DFT results

Task: estimate the optB88-vdW result for a free-standing 2D crystal of ZrSnSe₄.
Answer: workfunction 6.22 eV

Task: estimate the WC result for NaCuH₂Te₂ [Pccm].
Answer: theoretical minimum vertical band gap 0.992 eV

Q: What does PET-MAD-S 1.6 (machine-learned potential) give for Ga3AlAs3Sb [Pmm2]?
A: The volume is 24.3 Å³ per atom.

Q: What does DFT (LDA) give for ScAl₂InO₆ [R3]?
A: The enthalpy of formation is -3.09 eV/atom.

Q: What does DFT-r2SCAN give for In₃GaAs₂Sb₂ [Cm] (biaxially strained by +1.2% in the (010) plane)?
A: The longest In–neighbour distance in the first coordination sphere is 2.868 Å and the out-of-plane strain normal to (010) is -0.735 %.

Q: What does DFT-r2SCAN give for Pb₄Zr₂Sb₂O₁₃ [Imm2] (-3.6% [100] uniaxial strain, lateral dimensions fixed)?
A: The theoretical minimum vertical band gap is 2.591 eV.

Q: What does DFT-PBEsol give for NiFe7B4 [Cmm2]?
A: The density of states within about 0.4 eV of the Fermi energy is 0.819 states/eV per atom, the spin polarisation near the Fermi level is -11.82 % and the largest single-site spin moment (m_max) is 1.864 μ_B.

Task: estimate the DFT-PBE result for GaIn₂PAs₂ [I4̄m2].
Answer: volume 26.6 Å³ per atom

Task: estimate the PET-OMat-S (machine-learned potential) result for CaTi₄S₈ [R3̄m] (-1% [112̄0] uniaxial strain).
Answer: elastic strain energy 0.668 meV per atom and uniaxial stress σ (positive in tension) -1.062 GPa

Q: What does PET-MAD-S 1.6 (machine-learned potential) give for beta-Ti3Au [Pm-3n] (+1.6% biaxial strain in the (001) plane, other dimensions held) (remark: without LO-TO splitting)?
A: The highest Γ-point phonon frequency is 294 cm^-1.

Task: estimate the DFT-r2SCAN result for Sr3As4 [Fdd2] (on the lattice of Sr3P4).
Answer: effective mass of electrons 0.34 m0

Q: What does SevenNet-l3i5 (machine-learned potential) give for K₄CdP₂ [R3̄m] (-0.8% [112̄0] uniaxial strain)?
A: The elastic strain energy is 0.172 meV per atom and the uniaxial stress σ (positive in tension) is -0.189 GPa.

Task: estimate the PET-OMat-S (machine-learned potential) result for Mn2Co5Pt [P4/mmm].
Answer: enthalpy of formation 0.04 eV/atom

Task: estimate the DFT-r2SCAN result for hexagonal-diamond Ge [P63/mmc] (+1.2% shear strain between [11-20] and [0001]) (remark: without LO-TO splitting).
Answer: highest Γ-point phonon frequency 300 cm^-1
Experiment gives unstrained Ge (4-layer polytype, P63/mmc) a highest zone-centre phonon of 299 cm⁻¹ (powder, Raman).

Q: What does SevenNet-0 (machine-learned potential) give for NaPd₄Sb₂ [R3̄m]?
A: The volume is 20.3 Å³ per atom.

Q: What does DFT-r2SCAN give for Ba₂AlTaO₆ [P4/mmm] (ε_biax = +2% in the (001) plane, all other strains zero) (remark: doubtful)?
A: The effective mass of electrons is 0.46 m0.

Q: What does rigid-ion Morse (force field) give for Ba₃GeO₅ [I4/mcm]?
A: The volume is 17.6 Å³ per atom.

Q: What does DFT-PBE give for ZnSe [P6₃mc]?
A: The volume is 23.6 Å³ per atom.
When ZnSe (F-43m) is measured, the volume is 22.55 Å³/atom (diffraction).

Task: estimate the DFT-PBE result for tetragonal K2SnCl6 [P4/mnc].
Answer: volume 30.2 Å³ per atom
In the lab, it shows a volume of 27.61 Å³/atom (diffraction).

Q: What does DFT-PBEsol give for SiO₂ [C2/c] (biaxially strained by -0.8% in the (010) plane)?
A: The effective mass of electrons is 0.53 m0.
As measured, SiO2 (amorphous) has an electron mass of 0.5 m_e (film, tunnelling effective mass, thermally grown thin oxide, Fowler-Nordheim tunnelling).

Task: estimate the SevenNet-0 (machine-learned potential) result for SrLa₂Cu₂O₆ [I4/mmm].
Answer: volume 13.6 Å³ per atom

Task: estimate the DFT (LDA) result for Sn₂GePb [Pmm2].
Answer: density of states within about 0.2 eV of the Fermi energy 0.151 states/eV per atom and ⟨vF⟩ 6.130 10⁵ m/s

Q: What does MEAM (force field) give for L12 Ni₃Al (+1.6% [001] uniaxial strain)?
A: The volume is 11.4 Å³ per atom.

Task: estimate the DFT-PBEsol result for AuCu4In3 [P-6m2] (on the lattice of AuPd4In3).
Answer: density of states within about 0.2 eV of the Fermi energy 0.357 states/eV per atom